1. V3NbMn2 [P4/mmm]: GGA-PBEsol volume 12.8 Å³ per atom
2. V4ZnC2As [P-6m2], -1.5% uniaxial strain along [11-20]: HSE volume 11.6 Å³ per atom
3. Sr2MgPb3 [Cm]: PET-OMat-S (machine-learned potential) volume 33.4 Å³ per atom
4. pyrite-type titanium dioxide [Pa-3]: PET-OMAD-S (machine-learned potential) volume 9.5 Å³ per atom [measured: TiO2 (P42/mnm): volume = 10.41 Å³/atom (diffraction)]